crystal	space group	system	functional	remark	result	measured
AlB2	P6/mmm	-1.2% uniaxial strain along [11-20]	MACE-MPA-0 (machine-learned potential)	-	frequency of the lowest Γ-point optical mode (negative values denote imaginary frequencies) 239.2 cm^-1	-
alpha-PbO2-type germanium dioxide	-	-1.5% isotropic strain within the (001) plane	DFT-r2SCAN	-	computed minimum direct band gap 3.026 eV	unstrained GeO2 (rutile, P42/mnm): band gap = 4.68 eV (10 K, optical absorption)
Ga3AlBAs5	R3m	in the unit cell of Ga3AlBP5	DFT-r2SCAN	-	nearest-neighbor distance averaged over all atoms 2.254 Å; d_avg (As site to first-shell neighbours) 2.293 Å	-
BSi2As	I-42d	-	DFT-r2SCAN	-	average volume per atom 16.2 Å³/atom	-
Mg2Cd2HgTe5	Imm2	+1.6% biaxial strain in the (100) plane	DFT-r2SCAN	-	strain-induced change in total energy 3.526 meV atom⁻¹; mean in-plane stress (negative in compression) 1.012 GPa	-
gold antimonide Au2Sb	Fm-3m	-	DFT-PBEsol	without LO-TO splitting	top zone-centre optical mode 124 cm^-1	-
intermetallic ZrNi3	Fmmm	-	DFT-HSE06	-	average volume per atom 12.8 Å³/atom	ZrNi3 (P63/mmc): volume = 13.13 Å³/atom (diffraction)
Ba4Cd4SiGe3	I4mm	-	SevenNet-0 (machine-learned potential)	-	average volume per atom 29.7 Å³/atom	-
intermetallic PdAuSn2	P-3m1	-	DFT-HSE06	-	computed energy band gap 0.00 eV	-
NiPtBi2	P-3m1	-	RPA@r2SCAN	-	formation energy per atom -0.17 eV/atom	-
ordered ZnSe0.8Te0.2	I-4m2	-1% isotropic strain within the (100) plane	DFT-PBEsol	without LO-TO splitting	top zone-centre optical mode 235 cm^-1	-
intermetallic SrMg4Sc	F-43m	-	PET-OMat-S (machine-learned potential)	-	compression modulus 33 GPa	-
intermetallic ScPt2Zn	I4/mmm	uniaxial strain ε = -1.5% along [100]	SCAN+rVV10	-	average volume per atom 15.1 Å³/atom	-
intermetallic V3Cr2	Fmmm	-	DFT-PBEsol	-	computed energy band gap 0.00 eV	-
gallium zirconium nitride GaZrN2	C2/m	-	DFT-r2SCAN	doubtful: the k-mesh, or the interpolation on it, may be too coarse	largest normal-mode wavenumber at the simulation cell's Brillouin-zone center 579.8 cm^-1	-
lanthanum lutetium oxide (LaLuO3)	P-6m2	-	DFT-PBEsol	without LO-TO splitting	top zone-centre optical mode 624 cm^-1	-
Bi2O2Te	I4/mmm	+3% uniaxial strain along [001]	TM	-	average DOS within approximately ±0.2 eV of the Fermi level 0.064 states/eV per atom; strain-induced change in total energy 4.064 meV atom⁻¹; axial stress under uniaxial loading (tensile positive) 2.335 GPa	-
ordered InP0.75Sb0.25	P-43m	-	DFT-PBEsol	without LO-TO splitting	top zone-centre optical mode 296 cm^-1	-
HgZn4SSe4	R3m	+1% biaxial strain in the (10-10) plane, other dimensions held	Stillinger-Weber (force field)	-	strain-induced change in total energy 2.192 meV atom⁻¹; mean in-plane stress (negative in compression) 1.499 GPa	-
MoAs	Cmcm	-	DFT-PBEsol	-	average DOS within approximately ±0.2 eV of the Fermi level 0.887 states/eV per atom; ⟨vF⟩ 4.139 10⁵ m/s; orientationally averaged unscreened plasma frequency 5.733 eV; direction-averaged ρλ 7.456 10⁻¹⁶ Ω m²	-
calcium palladium gallium silicide CaPdGa2Si	Imm2	-	rSCAN	-	average DOS within approximately ±0.2 eV of the Fermi level 0.284 states/eV per atom	-
scandium indium yttrium nitride Sc2InYN4	Cm	-	DFT-r2SCAN	-	average volume per atom 12.6 Å³/atom	-
Na2PdClBr3	Amm2	-	GW (G0W0@r2SCAN)	-	computed energy band gap 2.99 eV	-
β-beryllium oxide	-	-	DFT (LDA)	-	elastic tensor component C33 488.3 GPa; elastic tensor component C44 135.7 GPa; Hill-averaged Poisson ratio 0.246; longitudinal wave velocity of the polycrystalline aggregate 11.53 km/s; polycrystalline shear wave velocity 6.694 km/s; Debye temperature from elastic constants 1160 K	BeO (P63mc): Poisson's ratio = 0.26 (ceramic, 99.5% BeO), longitudinal speed of sound = 11.54 km/s (ceramic, 5.6% voids), transverse speed of sound = 7.03 km/s (ceramic, Thermalox grade, sample density 2.84 g/cm3), Debye temperature = 1173 K
AlB3P2As2	P3m1	+1% isotropic strain within the (0001) plane	PET-OMat-S (machine-learned potential)	-	frequency of the lowest Γ-point optical mode (negative values denote imaginary frequencies) 74.65 cm^-1	-
cesium lithium mercury fluoride CsLiHgF6	P312	-	PET-MAD-S 1.6 (machine-learned potential)	-	Voigt–Reuss–Hill shear modulus 8.19 GPa; E_Hill 22.26 GPa; elastic tensor component C11 36.86 GPa; elastic tensor component C12 21.44 GPa; elastic tensor component C13 18.74 GPa; elastic tensor component C33 44.32 GPa	-
CuZnGe	F-43m	on the lattice of AuZnGe	DFT-r2SCAN	-	nearest-neighbor distance averaged over all atoms 2.631 Å; avg. NN distance at the Cu site (8 neighbors) 2.631 Å	-
intermetallic TiCoCu	Cmcm	-	DFT-HSE06	without LO-TO splitting	top zone-centre optical mode 312 cm^-1	-
francium potassium fluoride FrK2F3	P-3m1	-	DFT-PBEsol	-	ε(0) 8.2	-
Zn6HgS6Se	R3m	-	WC	-	average volume per atom 20.9 Å³/atom	-
Ba3Se2Te	P-3m1	-	DFT-r2SCAN	-	orientationally averaged effective hole mass (harmonic average) 0.580 m0	-
Fr2KSbH2F4	I4/mmm	-	DFT-PBEsol	without LO-TO splitting	top zone-centre optical mode 1165 cm^-1	-